{"formula": "CrRhNi2", "sg": "F222", "xc": "PBEsol", "remark": "doubtful: it relaxed to a cell whose proportions differ from the given one's by over 8%", "total magnetic moment per atom [μ_B/atom]": 0.00}
{"formula": "W3S2", "sg": "I4/mmm", "xc": "vdW-DF2", "density of states within about 0.2 eV of the Fermi energy [states/eV per atom]": 0.884}
{"formula": "Ca2Au4Zn3Ga", "sg": "P-4m2", "xc": "vdW-DF-C09", "remark": "doubtful: it includes the strain energy of another functional's geometry", "heat of formation [eV/atom]": -0.46}
{"formula": "UAsTe", "sg": "P4/nmm", "xc": "PBEsol", "C13 [GPa]": 63.13, "C33 [GPa]": 104.5, "C44 [GPa]": 39.82, "highest spin magnetic moment among all atomic sites [Bohr magnetons]": 2.017, "Voigt-Reuss-Hill Poisson ratio ν_VRH": 0.298, "speed of sound (longitudinal, polycrystalline) [km s⁻¹]": 3.651, "measured": "UAsTe (UGeTe type, I4/mmm): ordered moment 1.6 μB (for U)"}
{"formula": "Cd4Sn3S2Te5", "sg": "Cm", "xc": "MACE-MPA-0 (machine-learned potential)", "average volume per atom [Å^3/atom]": 32.8}
{"formula": "scheelite yttrium niobate", "case": "at 3 gigapascals", "xc": "MACE-MPA-0 (machine-learned potential)", "average volume per atom [Å^3/atom]": 12.7, "measured": "YNbO4 (C2/c) at ambient pressure: volume 12.22 Å³/atom (diffraction)"}
{"formula": "H4MnAs3NS6", "sg": "R3", "xc": "PBEsol", "remark": "doubtful", "me* [mₑ]": 0.85}
{"formula": "Eu3SnZnTe5", "sg": "R3m", "case": "at 2 gigapascals", "xc": "r2SCAN", "density of states within about 0.2 eV of the Fermi energy [states/eV per atom]": 0.801, "spin polarization near the Fermi level [%]": 97.36, "highest spin magnetic moment among all atomic sites [Bohr magnetons]": 6.922}